In experiments on CuN3 (I41/a), the band gap is 4.17 eV. At the DD-RSH-CAM with spin-orbit coupling level, alpha-CuN3 (at the r2SCAN geometry) shows a computed minimum direct energy gap of 3.54 eV. In the lab, ZrS2 (P-3m1) shows a formation enthalpy of -135.3 kcal/mol (298 K). According to rVV10, 1T-ZrS2 has a ΔHf of -1.6 eV atom⁻¹. In experiments on TlCuSe2 (I-42d), the formation enthalpy is -97.91 kJ/mol (298 K, EMF). At the HSE06 level, chalcopyrite TlCuSe2 shows a ΔHf of -0.3 eV atom⁻¹. In experiments on CaZn2P2 (P-3m1), the volume is 19.31 Å³/atom (diffraction). According to PBE, CaZn2P2 in P-3m1 has a cell volume per atom of 19 Å^3/atom.